{"formula": "hexagonal Ge3Hf3N8", "sg": "P-6", "xc": "HSE06@PBE", "calculated minimum direct energy gap [eV]": 2.908}
{"formula": "orthorhombic Al4P3As", "sg": "Amm2", "xc": "HSE06 hybrid DFT", "calculated minimum direct energy gap [eV]": 2.169}
{"formula": "rhombohedral SnHfCs4Cl12", "sg": "R-3m", "case": "(10-10)-plane biaxial strain: +1.5%", "xc": "GGA-PBEsol", "calculated minimum direct energy gap [eV]": 2.949}
{"formula": "monoclinic Al2GaAsSb2", "sg": "Pm", "case": "strained +0.75% in shear between [010] and [100]", "xc": "HSE06@PBE", "calculated minimum direct energy gap [eV]": 1.047}
{"formula": "hexagonal GaInTe2", "sg": "P-6m2", "xc": "PBE+D3(BJ)", "remark": "doubtful: the gap is so narrow that the bands may be crossed or inverted", "calculated minimum direct energy gap [eV]": 0.323}
{"formula": "monoclinic Cd4SSe2Te", "sg": "Pm", "case": "uniaxial [010] strain of +1.5%", "xc": "GGA-PBEsol", "calculated minimum direct energy gap [eV]": 0.178}
{"formula": "monoclinic SnGe2SiO8", "sg": "P2", "xc": "GGA-PBE", "calculated minimum direct energy gap [eV]": 1.837}
{"formula": "hexagonal TiSiO4", "sg": "P-6m2", "case": "+1% strain along the [11-20] axis, no transverse cell relaxation", "xc": "B3LYP", "calculated minimum direct energy gap [eV]": 5.654}
{"formula": "orthorhombic Si2GeO6", "sg": "C222", "case": "under 20 GPa pressure", "xc": "mBJ", "calculated minimum direct energy gap [eV]": 5.364}
{"formula": "trigonal GaIn3Se3S", "sg": "P3m1", "case": "(0001)-plane biaxial strain: +1.5%", "xc": "GW (G₀W₀@PBE)", "calculated minimum direct energy gap [eV]": 0.746}
{"formula": "columbite-type SnO2", "case": "(010)-plane biaxial strain: -1%", "xc": "GGA-PBEsol", "calculated minimum direct energy gap [eV]": 1.332, "observed": "SnO2 (Pbcn): band gap = 3.74 eV (film, optical transmission)"}
{"formula": "cubic ZrBaO3", "sg": "Pm-3m", "case": "relaxed from Pm-3m", "xc": "GW (G₀W₀@PBE)", "calculated minimum direct energy gap [eV]": 4.852, "observed": "smallest direct gap = 5.3 eV (cubic perovskite, Γ-Γ)"}
{"formula": "tetragonal GeS2", "sg": "P42/nmc", "xc": "GW (G₀W₀@PBE)", "calculated minimum direct energy gap [eV]": 2.403}
{"formula": "ScAlAs2", "sg": "P3m1", "xc": "GW (G₀W₀@PBE)", "calculated minimum direct energy gap [eV]": 2.408}
{"formula": "cubic perovskite PbCsF3", "case": "(001)-plane biaxial strain: -0.75%", "xc": "rSCAN", "calculated minimum direct energy gap [eV]": 3.266}
{"formula": "hexagonal Li3P", "case": "(11-20)-plane biaxial strain: +1%", "xc": "GW (G₀W₀@PBE)", "calculated minimum direct energy gap [eV]": 2.921}
{"formula": "10H-ZnS", "sg": "P63mc", "xc": "PBE+D3(BJ)", "calculated minimum direct energy gap [eV]": 2.198, "observed": "ZnS (β, F-43m): band gap = 3.6 eV (0 K)"}
{"formula": "tetragonal AlYO3", "sg": "I4/mcm", "case": "under 2 GPa pressure", "xc": "HSE06@PBE", "calculated minimum direct energy gap [eV]": 5.568}
{"formula": "zinc-blende AlP", "xc": "B3LYP", "calculated minimum direct energy gap [eV]": 4.679, "observed": "smallest direct gap = 3.6 eV (298 K, at zone centre)"}
{"formula": "monoclinic HfSSe", "sg": "C2/m", "case": "strained +3.6% in shear between [010] and [100]", "xc": "HSE06@PBE", "calculated minimum direct energy gap [eV]": 1.166}
{"formula": "monoclinic Sn4SSe7", "sg": "Pm", "xc": "TPSS", "calculated minimum direct energy gap [eV]": 0.832}
{"formula": "rhombohedral LiAsF6", "sg": "R-3", "case": "(10-10)-plane biaxial strain: +1%", "xc": "GGA-PBE", "calculated minimum direct energy gap [eV]": 4.976}
{"formula": "Pb2ZrTiO6", "sg": "I4mm", "xc": "HSE06 hybrid DFT", "calculated minimum direct energy gap [eV]": 3.823}
{"formula": "monoclinic ZrCl4", "sg": "P2/c", "case": "strained +2.4% in shear between [001] and [010]", "xc": "optB88-vdW", "calculated minimum direct energy gap [eV]": 3.562}